Calculated properties

Q: What does HSE06 hybrid DFT give for KFeAlH6 in P312?
A: The theoretical density is 2.255 g cm⁻³, the mean NN distance is 1.720 Å, the a is 4.316 Å, the lattice parameter c is 5.843 Å and the average distance from the Fe site to its 6 nearest neighbors is 1.599 Å.

Task: estimate the HSE12s result for tetragonal Th2NiSnN2As2 in P-4m2, #115.
Answer: calculated electronic band gap 0.00 eV

Q: What does LAK give for antiperovskite Sc3InN (at 6 GPa)?
A: The volume is 17.5 Å³ per atom.
Experimentally, Sc3InN (Pm-3m) at ambient pressure has a volume of 17.60 Å³/atom (diffraction).

Task: estimate the MACE-MPA-0 (machine-learned potential) result for monoclinic Cs2CdSnTeSe3 in Cm, #8.
Answer: bulk modulus 14 GPa

Task: estimate the MACE-MPA-0 (machine-learned potential) result for tetragonal CoNiGa2 in P4/mmm, #123 (P4/mmm order with 11% unlike pairs).
Answer: volume 12.2 Å³ per atom

Task: estimate the DFT (PBEsol) result for tetragonal Ir4Hg3Si in I4/mmm, #139.
Answer: bulk modulus 211 GPa

Q: What does HLE16 give for tetragonal Hf2RuPdAs2 in I-42d, #122?
A: The harmonic mean of the directional hole effective masses is 0.270 m₀.

Task: estimate the HSE06 hybrid DFT result for orthorhombic CsRb3P2Br10 in Pmm2, #25 (at 0.5 GPa).
Answer: a 7.821 Å, unit-cell edge length b 7.856 Å, lattice parameter c 9.425 Å, theoretical density 3.585 g cm⁻³, mean NN distance 2.756 Å and minimum first-shell coordination distance d_min of Rb 3.598 Å